compound; symmetry; case; theory; remark; computed E_gap [eV]; observed
Pb2Hf2ZrO8; C2/m; -; LDA; -; 3.26; -
MgCdS2; P4/mmm; at 12 GPa; rMGGAC; -; 1.45; -
Sn2TiSSe5; P3m1; -; CAM-B3LYP; -; 3.65; -
HgSnSeTe; Amm2, no. 38; on the lattice of PbSnSeTe; LDA (VWN); -; 0.00; -
CoPtGeSi3; R3m, no. 160; -; HSE12+SOC; -; 0.00; -
chromium titanium phosphide (CrTi3P4); P2/m, no. 10; -; HSE06; not the ground state; 0.00; -
MgPb4SSe4; I4/m, no. 87; at 1.5 GPa; HSE06; -; 1.26; -
Rb-K-Au-Bi compound Rb2KAu3Bi2; R-3m, no. 166; -; TPSSh; -; 1.50; -
Cu3Se2; R32; at 12 GPa; HSE06; -; 0.00; -
CoCu; Pm-3m; -; PBEsol+DMFT; -; 0.00; -
Hf5ScRh4; P4/mmm; -; r²SCAN; -; 0.00; -
Pb2SnS2Te; P3m1, no. 156; -; LC-ωPBE; -; 4.17; -
Hf3SnS7Se; P3m1, no. 156; -; B3PW91; -; 1.65; -
C9H8ClNO3; P-1, no. 2; -; LDA; -; 3.15; -
AlGaO3; C2/c; +0.8% biaxial strain in the (001) plane; DD-r2SCANH; -; 6.25; AlGaO3 (alloy, R-3c): band gap = 6.45 eV (film, XPS energy-loss onset)
lead chromium fluoride (PbCrF6); R-3m, no. 166; on the lattice of PbRhF6; r²SCAN; -; 0.00; -
Zr3Ru3GeSi2; P-62m, no. 189; -; HSE06; -; 0.00; -
ordered Ga0.5Al0.5P0.5As0.5; Pmm2, no. 25; at 1.5 GPa; PBEsol+SOC; -; 1.01; -
C11H8BrN3O; P-1, no. 2; at 4 GPa; RS-DDH; -; 3.80; -
lithium barium niobium oxide (LiBa4Nb3O12); Im-3m, no. 229; -; DD-r2SCANH; -; 4.58; -
LaF3; P63/mmc; +2% uniaxial strain along [0001]; QSGW; -; 12.80; unstrained LaF3 (P-3c1): band gap = 9.7 eV
Rb2Sn2SbBi; P3m1; -; HSE06; -; 0.32; -
TaTi2S2Se4; Cm, no. 8; -1.5% biaxial strain in the (001) plane; r2SCAN+D3(BJ); -; 0.00; -
C16H24Br4CuN2; C2, no. 5; -; optB86b-vdW+U; -; 1.01; -
strontium zirconium oxide (SrZrO3); Cmcm, no. 63; -; HSE06; -; 5.08; -
calcium hafnium nitride (CaHfN2); Pmmn, no. 59; -; DD-r2SCANH; -; 3.17; -
strontium molybdenum oxide (Sr3MoO6); C2/m, no. 12; at 5 GPa; GW (G0W0 from r2SCAN); -; 3.95; -
BaTeP2O8; C2/m, no. 12; -; HSE06; -; 4.34; -
Co-Pt compound CoPt7; Fm-3m, no. 225; -; HISS; -; 0.00; -
GeO2; C2/m; +1% uniaxial strain along [001], other dimensions held; vdW-DF2; -; 3.37; unstrained GeO2 (rutile, P42/mnm): band gap = 4.68 eV (10 K, optical absorption)
SiGe5O12; Cm, no. 8; -; evGW0@r2SCAN; -; 7.04; -
H2Mg2O3; P-3m1, no. 164; -; r2SCAN+D3(BJ); -; 4.88; -